[r²SCAN] pyrite-type platinum diphosphide: calculated band-gap energy = 1.32 eV
[GGA-PBE] roquesite (copper indium sulfide), +2% biaxial strain in the (001) plane, other dimensions held: calculated band-gap energy = 0.00 eV; vs measured: unstrained CuInS2 (chalcopyrite, I-42d): band gap 1.53 eV (single crystal, 300 K, spectroscopic ellipsometry)
[GGA-PBE] rutile stannic oxide (space group P42/mnm), +0.8% biaxial strain in the (001) plane: calculated band-gap energy = 0.62 eV; vs measured: SnO2 (P42/mnm): band gap 3.5 eV (n-type electrode)
[HSE] orthorhombic Zr3GeO8 (space group Amm2): calculated band-gap energy = 4.08 eV
[HSE06@PBE] trigonal Ga5AlN6 (gallium aluminum nitride) (space group P31m): calculated band-gap energy = 3.34 eV
[GGA-PBE] cubic La2FeAlO6 (lanthanum iron aluminum oxide) (space group Fm-3m), at 6 GPa: calculated band-gap energy = 0.18 eV
[HSE] rhombohedral gallium(III) phosphide (GaP) (space group R-3m): calculated band-gap energy = 1.46 eV; vs measured: GaP (zinc-blende, F-43m): band gap 2.3 eV (indirect)
[GGA-PBE] willemite-II silicon nitride (space group I-43d), -1.5% biaxial strain in the (111) plane, other dimensions held: calculated band-gap energy = 4.09 eV; vs measured: unstrained Si3N4 (amorphous): band gap 5.0 eV (stoichiometric)
[TASK] trigonal Cd6S3Se2Te (space group P3m1), +1.5% biaxial strain in the (0001) plane: calculated band-gap energy = 1.28 eV
[r²SCAN] AgInBr2 (space group P-3m1), +4.5% biaxial strain in the (0001) plane, other dimensions held: calculated band-gap energy = 1.81 eV
[SCAN] HfZrTaSe6 (hafnium zirconium tantalum selenide), 2D sheet: calculated band-gap energy = 0.00 eV
[PBEsol+D3(BJ)] BiSbTe3, 2D sheet: calculated band-gap energy = 0.80 eV
[r²SCANh] rhombohedral aluminium chloride (AlCl3) (space group R-3c): calculated band-gap energy = 4.59 eV
[revPBE] anatase titania (space group I41/amd), +2% uniaxial strain along [001], other dimensions held: calculated band-gap energy = 2.11 eV; vs measured: unstrained TiO2 (anatase, I41/amd): band gap 3.2 eV
[WC] ZnGaPS (space group R3m), -1.5% biaxial strain in the (0001) plane: calculated band-gap energy = 1.68 eV
[GGA-PBE] tetragonal CSi3 (space group P-4m2): calculated band-gap energy = 0.00 eV
[GW (G0W0@PBE)] rock-salt AgCl (space group Fm-3m), at 1 GPa: calculated band-gap energy = 2.17 eV; vs measured: AgCl (Fm-3m) at ambient pressure: band gap 3.2 eV (298 K)
[HSE06@PBE] trigonal CaMg2Sb2 (calcium magnesium antimonide) (space group P-3m1), -1.5% biaxial strain in the (0001) plane: calculated band-gap energy = 1.52 eV
[HSE06@PBE] BiSbS3 (space group Pnma): calculated band-gap energy = 1.63 eV
[HSE] In2TeSe, 2D sheet, +1% uniaxial strain in its plane, at right angles to a shortest lattice vector: calculated band-gap energy = 1.88 eV
[HSE06@PBE] rhombohedral KLiTa2O6 (potassium lithium tantalum oxide) (space group R32): calculated band-gap energy = 4.36 eV
[GGA-PBE] PbSrFeBiO6 (space group F-43m), at 9 GPa (remark: not the ground state): calculated band-gap energy = 0.00 eV
[GGA-PBE] Cd2SSe, sheet: calculated band-gap energy = 0.35 eV
[r²SCAN] hexagonal YCo4B (yttrium cobalt boride) (space group P6/mmm): calculated band-gap energy = 0.00 eV
[PW91+SOC] Cu2Te (space group Fm-3m), at 3 GPa: calculated band-gap energy = 0.00 eV; vs measured: Cu2Te (phase not stated) at ambient pressure: optical gap 1.08 eV
[r²SCAN] Ru3Ir2Co (space group P-3m1), +1.5% uniaxial strain along [0001], other dimensions held: calculated band-gap energy = 0.00 eV
[GW (G0W0@PBE)] tetragonal intermetallic NaMgBi (space group P4/nmm): calculated band-gap energy = 0.68 eV
[GGA-PBEsol] rhombohedral AlScFe2O6 (aluminum scandium iron oxide) (space group R3): calculated band-gap energy = 0.66 eV
[GW (G0W0@PBE)] tetragonal aluminium phosphate (AlPO4) (space group I-4): calculated band-gap energy = 8.96 eV; vs measured: AlPO4 (phase not stated): optical gap 8.1 eV
[HSE06@PBE] rhombohedral SrAl2HfO6 (strontium aluminum hafnium oxide) (space group R32), at 4 GPa: calculated band-gap energy = 5.70 eV
[PBE+D3(BJ)] monoclinic In6AlAs3Sb4 (space group Cm), at 0.5 GPa: calculated band-gap energy = 0.00 eV
[r²SCAN] rhombohedral GaAl6N7 (gallium aluminum nitride) (space group R3m), +1% biaxial strain in the (0001) plane, other dimensions held: calculated band-gap energy = 3.47 eV